First-principles data

GLLB-SC gives N8 Si5 Zr1 in I-4 (in the unit cell of GeSi5N8) a calculated band gap of 5.97 eV.

r²SCAN+D3(BJ)-ATM gives Cu3 Sn1 in P63/mmc (+3% [1-100] uniaxial strain) a calculated band gap of 0.00 eV. Measurements on unstrained Cu3 Sn1 (Cmcm) find a band gap of 0 eV (metallic, no gap).

HSEsol predicts that Ge1 O6 Si2 in C222 has a calculated band gap of 6.59 eV.

PBEsol gives C1 N1 Ti1 Zr1 in P4/mmm (+3% [100] uniaxial strain, lateral dimensions fixed) a calculated band gap of 0.00 eV.

revTPSS gives Al1 As2 Ga2 Sb1 in Imm2 (+2.25% [100] uniaxial strain, lateral dimensions fixed) a calculated band gap of 0.43 eV.

PBE gives HgCdTe2 in R-3m a calculated band gap of 0.00 eV.

PBEsol gives NaMgSb in P4/nmm (-1.2% biaxial strain in the (001) plane) a calculated band gap of 0.98 eV.

r2SCAN predicts that Mo3 W5 in P2 (under an applied pressure of 8 GPa) has a calculated band gap of 0.00 eV.